Calculated properties

Task: estimate the PET-OMat-S (machine-learned potential) result for anatase-type zirconium oxide.
Answer: mean atomic volume 15 Å³/atom
In the lab, ZrO2 (P21/c) shows a volume of 11.88 Å³/atom (diffraction).

Task: estimate the RPBE result for CuZr [Pm-3m].
Answer: heat of formation -0.1 eV atom⁻¹

Q: What does PBE give for Pd3Ir [Pm-3m, cubic]?
A: The polycrystalline Poisson's ratio ν (Hill average) is 0.325, the isotropic aggregate V_P is 4.787 km s⁻¹, the S-wave velocity of the polycrystalline material is 2.438 km s⁻¹ and the Debye temperature from elastic wave velocities is 329.9 K.

Q: What does PET-OMAD-S (machine-learned potential) give for Ga4B3P7 [Cm, monoclinic]?
A: The heat of formation is -0.3 eV atom⁻¹.

Q: What does SCAN give for NiHfO3 [R-3, rhombohedral] (FM)?
A: The max. atomic spin moment m_s is 1.696 μB.

Q: What does rVV10 give for Hg2SSe [Amm2] (at 1 GPa)?
A: The a-axis length is 3.880 Å, the lattice parameter b is 3.780 Å, the lattice parameter c is 13.27 Å, the mass density is 8.743 g/cm³, the average nearest-neighbor distance is 2.712 Å and the average distance from the Hg site to its first coordination shell is 2.824 Å.

Task: estimate the TPSS result for Ti2InC MAX phase.
Answer: calculated E_g 0.0 eV
Experimentally, Ti2InC (P63/mmc) has a band gap of 0 eV (a metal, no gap).

Q: What does revPBE give for SrAl4 [I4/mmm, tetragonal] (under biaxial strain of +3% in the (110) plane)?
A: The DOS near E_F (about ±0.2 eV) is 0.293 states/eV per atom.

Q: What does PBE give for Sr2TiNbO6 [I4/m, tetragonal] (+3% equibiaxial strain in (001), other strain components zero)?
A: The DOS near E_F (about ±0.2 eV) is 0.241 states/eV per atom, the strain-induced change in total energy is 24.13 meV atom⁻¹ and the mean in-plane normal stress in the tension-positive convention is 9.793 GPa.

Task: estimate the PBEsol result for a nanosheet of platinum(IV) selenide (+4% in-plane uniaxial strain perpendicular to the shortest lattice vector).
Answer: electron affinity χ 4.4 eV

Q: What does TPSS give for Ba2CaOsO6 [Fm-3m, cubic]?
A: The calculated E_g is 0.0 eV.

Task: estimate the PET-MAD-S 1.6 (machine-learned potential) result for galena (lead sulphide) [Fm-3m, cubic] (strained +1.2% in shear between [001] and [110]).
Answer: lowest zone-centre optic mode frequency (negative when imaginary) 70.55 cm^-1

Q: What does r2SCAN give for CaPbTi2O6 [P4mm, tetragonal] (+1.5% uniaxial strain parallel to [110]) (remark: doubtful)?
A: The electron effective mass m* is 0.94 m₀.

Task: estimate the rVV10 result for PdAuAg6 [P4/mmm, tetragonal] (remark: doubtful: it includes the strain energy of another functional's geometry).
Answer: heat of formation 0.0 eV atom⁻¹

Task: estimate the PET-OMat-S+D3(BJ) (machine-learned potential) result for dimagnesium silicate [P-3m1, trigonal] (under biaxial strain of -3% in the (10-10) plane) (remark: without LO-TO splitting).
Answer: highest optical phonon frequency at Γ 1012 cm^-1
In the lab, unstrained Mg2SiO4 (Fd-3m) shows a highest zone-centre phonon of 834 cm⁻¹ (Raman).

Task: estimate the PBEsol result for TiMoN2 [P3m1] (-4.5% biaxial strain in the (10-10) plane).
Answer: lattice parameter c 15.74 Å, mass density 7.842 g/cm³, average nearest-neighbor distance 2.082 Å, minimum first-shell coordination distance d_min of Mo 2.120 Å, largest Mo–ligand distance in the first coordination shell 2.144 Å and perpendicular strain ε_⊥ along the (10-10) normal 3.773 %